Relaxed structures from a DFT study of AlSb (F-43m) with Be on 1.56% of the Al sites (2.7×10²⁰ cm⁻³); periodic array of neutral dopants, at the undoped r2SCAN+rVV10 lattice

They can include metastable forms, forms that only their symmetry keeps from distorting, and reference structures, such as a clean host or a free molecule. Many lattices were held, and may come from another functional.

A doped cell (63 Al, 1 Be and 64 Sb atoms), relaxed in r2SCAN on the undoped crystal's lattice:
128
Lattice="0 12.3163 12.3163 12.3163 0 12.3163 12.3163 12.3163 0" pbc="T T T"
Be 0 0 0
Al 3.037 3.037 0.028
Al 6.158 6.158 0.006
Al 9.279 9.279 0.028
Sb 1.438 1.438 1.438
Sb 10.879 10.879 1.438
Sb 4.606 4.606 1.532
Sb 7.711 7.711 1.532
Al 3.037 0.028 3.037
Al 0.028 3.037 3.037
Al 12.288 9.279 3.037
Al 9.279 12.288 3.037
Al 6.151 3.08 3.08
Al 3.08 6.151 3.08
Al 9.236 6.165 3.08
Al 6.165 9.236 3.08
Sb 4.606 1.532 4.606
Sb 1.532 4.606 4.606
Sb 7.698 4.618 4.618
Sb 4.618 7.698 4.618
Sb 10.784 7.711 4.606
Sb 7.711 10.784 4.606
Sb 13.855 10.778 4.604
Sb 10.778 13.855 4.604
Al 12.316 12.316 6.146
Al 6.158 0.006 6.158
Al 3.08 3.08 6.151
Al 9.236 3.08 6.165
Al 0.006 6.158 6.158
Al 6.158 6.158 6.158
Al 12.31 6.158 6.158
Al 3.08 9.236 6.165
Al 9.236 9.236 6.151
Al 15.39 9.243 6.152
Al 6.158 12.31 6.158
Al 9.243 15.39 6.152
Sb 7.711 1.532 7.711
Sb 4.618 4.618 7.698
Sb 10.784 4.606 7.711
Sb 1.532 7.711 7.711
Sb 7.698 7.698 7.698
Sb 13.857 7.697 7.697
Sb 4.606 10.784 7.711
Sb 10.777 10.777 7.694
Sb 16.936 10.776 7.697
Sb 7.697 13.857 7.697
Sb 13.855 13.855 7.694
Sb 10.776 16.936 7.697
Al 6.165 3.08 9.236
Al 3.08 6.165 9.236
Al 9.236 6.151 9.236
Al 15.39 6.152 9.243
Al 6.151 9.236 9.236
Al 12.314 9.236 9.236
Al 18.481 9.243 9.243
Al 9.236 12.314 9.236
Al 15.396 12.318 9.236
Al 6.152 15.39 9.243
Al 12.318 15.396 9.236
Al 9.243 18.481 9.243
Al 9.279 0.028 9.279
Al 12.288 3.037 9.279
Al 0.028 9.279 9.279
Al 3.037 12.288 9.279
Sb 7.711 4.606 10.784
Sb 13.855 4.604 10.778
Sb 4.606 7.711 10.784
Sb 10.777 7.694 10.777
Sb 16.936 7.697 10.776
Sb 7.694 10.777 10.777
Sb 13.856 10.776 10.776
Sb 20.029 10.778 10.778
Sb 4.604 13.855 10.778
Sb 10.776 13.856 10.776
Sb 16.939 13.855 10.777
Sb 7.697 16.936 10.776
Sb 13.855 16.939 10.777
Sb 10.778 20.029 10.778
Sb 10.879 1.438 10.879
Sb 1.438 10.879 10.879
Al 9.279 3.037 12.288
Al 12.316 6.146 12.316
Al 6.158 6.158 12.31
Al 9.236 9.236 12.314
Al 15.396 9.236 12.318
Al 3.037 9.279 12.288
Al 6.146 12.316 12.316
Al 12.316 12.316 12.316
Al 18.487 12.316 12.316
Al 9.236 15.396 12.318
Al 15.396 15.396 12.314
Al 12.316 18.487 12.316
Sb 10.778 4.604 13.855
Sb 7.697 7.697 13.857
Sb 13.855 7.694 13.855
Sb 4.604 10.778 13.855
Sb 10.776 10.776 13.856
Sb 16.939 10.777 13.855
Sb 7.694 13.855 13.855
Sb 13.856 13.856 13.856
Sb 20.029 13.855 13.855
Sb 10.777 16.939 13.855
Sb 16.936 16.936 13.857
Sb 13.855 20.029 13.855
Al 9.243 6.152 15.39
Al 6.152 9.243 15.39
Al 12.318 9.236 15.396
Al 9.236 12.318 15.396
Al 15.396 12.314 15.396
Al 12.314 15.396 15.396
Al 18.481 15.39 15.39
Al 15.39 18.481 15.39
Sb 10.776 7.697 16.936
Sb 7.697 10.776 16.936
Sb 13.855 10.777 16.939
Sb 10.777 13.855 16.939
Sb 16.936 13.857 16.936
Sb 13.857 16.936 16.936
Sb 20.015 16.934 16.934
Sb 16.934 20.015 16.934
Al 9.243 9.243 18.481
Al 12.316 12.316 18.487
Al 15.39 15.39 18.481
Al 18.474 18.474 18.474
Sb 10.778 10.778 20.029
Sb 13.855 13.855 20.029
Sb 16.934 16.934 20.015
Sb 20.015 20.015 20.015
